Within DFT-PBEsol, MgZn7S4Se4 (space group P3m1, no. 156) is found to have a hole effective mass (harmonic mean over directions) of 0.382 m_e.
Within DFT-PBEsol, intermetallic VCo2Sn (space group Fm-3m, no. 225) is found to have a ΔH_f of -0.11 eV per atom.
intermetallic FeCu12In3 (space group P4/mmm, no. 123) ([100] axis strained uniaxially by +3%) was studied in DFT-HSE06, where its theoretical energy band gap equals 0.00 eV.
Al2BP2As (space group I-4m2, no. 119) was studied in PET-OMat-S (machine-learned potential), where its bulk modulus B_0 equals 93 GPa.
BaAg2GeS3Se (space group P21) (-3% biaxial strain in the (100) plane, other dimensions held) was studied in DFT-r2SCAN, where its theoretical minimum vertical band gap equals 0.837 eV.
In the lab, unstrained YCrO3 (orthorhombic perovskite, Pnma) shows an ordered moment of 2.45 μB (for Cr, 12 K, neutron powder diffraction). yttrium chromite (space group Pnma, no. 62) (+1.6% axial strain along [100] at fixed cross-section) was studied in DFT-r2SCAN (remark: not the ground state), where its hole effective mass (harmonic mean over directions) equals 2.737 m_e, its maximum local spin moment equals 2.833 Bohr magnetons, its E_strain equals 2.778 meV/atom and its applied uniaxial stress (σ > 0 for tension) equals 5.479 GPa.
Within DFT-r2SCAN, V2TaNbO8 (space group Cmm2) (spins alternating (110) planes) is found to have a volume of 11.1 Å³/atom.
Np2Ni2In (space group P4/mbm) (+1.2% uniaxial strain along [110]) was studied in DFT-PBEsol (remark: not the ground state), where its average strain perpendicular to the loading direction equals -0.423 %.
intermetallic Rh3Tl4 (space group R-3m, no. 166) was studied in DFT (LDA), where its density of states within about 0.2 eV of the Fermi energy equals 0.681 states/eV per atom.
intermetallic Ti3NbW2Ag2 (space group Pmm2, no. 25) (under 3 GPa) was studied in DFT-PBEsol, where its density of states within about 0.2 eV of the Fermi energy equals 0.944 states/eV per atom.
Within HSE12, MgMn4S3Se2 (space group R3m, no. 160) (at the lattice parameters of MgCd4S3Se2) is found to have a theoretical energy band gap of 1.99 eV.
intermetallic PuIn2 (space group Fd-3m, no. 227) was studied in MACE-MPA-0 (machine-learned potential), where its polycrystalline longitudinal sound velocity equals 3.074 km s⁻¹, its polycrystalline shear wave velocity equals 1.774 km s⁻¹ and its elastic-constant Debye temperature T_D equals 198.6 K.
Hf2WC2N (space group Imm2) was studied in DFT-r2SCAN, where its theoretical energy band gap equals 0.00 eV.
CoPtNi4Al8 (space group P2/m) was studied in MACE-MPA-0 (machine-learned potential), where its lowest zone-center optical phonon frequency (negative if imaginary) equals 101.0 1/cm.
Within DFT-HSE06, In3Ga2P3Sb2 (space group Imm2) (on the lattice of In3Ga2As3Sb2) is found to have a theoretical minimum vertical band gap of 0.163 eV.
Hf2TaPtSi4 (hafnium tantalum platinum silicide) (space group Pmm2, no. 25) was studied in r2SCAN-L (remark: doubtful: it includes the strain energy of another functional's geometry), where its ΔH_f equals -0.28 eV per atom.
intermetallic MgLa2CoAu (space group P4/mmm, no. 123) was studied in DFT-PBEsol, where its volume equals 24.9 Å³/atom.
AgHBr2 (space group I4/mcm, no. 140) was studied in DFT-PBEsol, where its hole effective mass (harmonic mean over directions) equals 1.284 m_e.
Within r2SCAN+rVV10, C4H7N3Te2 (space group P21/c, no. 14) is found to have a ΔH_f of 0.06 eV per atom.
Within DFT-r2SCAN, BaHf4O9 (barium hafnium oxide) (space group Pmmn, no. 59) is found to have a volume of 14.9 Å³/atom.
Within optB88-vdW, Ba2NiP2 (barium nickel phosphide) (space group I4/mmm, no. 139) is found to have a total magnetic moment per atom of 0.25 μB/atom.
intermetallic WIrCo2 (space group Cmcm, no. 63) (biaxial ε_∥ = -1.6%, (010) plane) was studied in DFT-PBEsol, where its density of states within about 0.2 eV of the Fermi energy equals 0.784 states/eV per atom, its spin polarisation in the vicinity of the Fermi level equals 1.53 %, its maximum local spin moment equals 0.237 Bohr magnetons, its E_strain equals 13.58 meV/atom and its avg. in-plane stress (+ = tension) equals -11.17 GPa.
Within DFT-PBEsol, intermetallic Ru4CoAu4 (space group I4/mmm, no. 139) (biaxial ε_∥ = -1.2%, (100) plane) is found to have a density of states within about 0.2 eV of the Fermi energy of 1.207 states/eV per atom, a spin polarisation in the vicinity of the Fermi level of -28.32 %, a maximum local spin moment of 1.913 Bohr magnetons, an E_strain of 4.389 meV/atom and an avg. in-plane stress (+ = tension) of -3.980 GPa.
Within TASK, intermetallic IrCuZnGa (space group I-4m2, no. 119) (biaxial ε_∥ = +1.2%, (001) plane) is found to have a density of states within about 0.2 eV of the Fermi energy of 0.294 states/eV per atom and an average Fermi velocity of 7.986 10⁵ m/s.
Within DFT-r2SCAN, intermetallic U2Zr (space group P6/mmm, no. 191) is found to have a ΔH_f of 0.12 eV per atom.
Within r2SCAN+D3(BJ), magnesium metaborate (space group I4/m, no. 87) is found to have a hole effective mass (harmonic mean over directions) of 4.767 m_e.
A15 Nb3Si (space group Pm-3n) (-0.75% biaxial strain in the (001) plane) was studied in OFR2, where its density of states within about 0.2 eV of the Fermi energy equals 1.295 states/eV per atom, its E_strain equals 1.979 meV/atom and its avg. in-plane stress (+ = tension) equals -2.595 GPa.
ScIrPdB2 (space group I-4m2) (on the lattice of ScIrCoB2) was studied in DFT-PBEsol, where its elastic constant C33 equals 513.7 GPa, its elastic constant C44 equals 157.2 GPa, its ν_H equals 0.287, its polycrystalline longitudinal sound velocity equals 7.144 km s⁻¹, its polycrystalline shear wave velocity equals 3.907 km s⁻¹ and its elastic-constant Debye temperature T_D equals 582.4 K.
When NbCo2 (Fd-3m) is measured, the formation enthalpy is -13.7 kcal/mol (298 K). Within DFT-PBEsol, C14 Laves phase NbCo2 is found to have a ΔH_f of -0.20 eV per atom.
Within DFT-r2SCAN, Ti3VN4 (titanium vanadium nitride) (space group Cmmm, no. 65) is found to have a volume of 9.3 Å³/atom.
MgLaIrGe2 (magnesium lanthanum iridium germanide) (space group I-4m2, no. 119) ([001] axis strained uniaxially by +3.6%) was studied in WC, where its density of states within about 0.2 eV of the Fermi energy equals 0.509 states/eV per atom.
Within mBJ, BaCaMnO4 (space group I4mm) is found to have a total magnetic moment per atom of 0.00 μB/atom.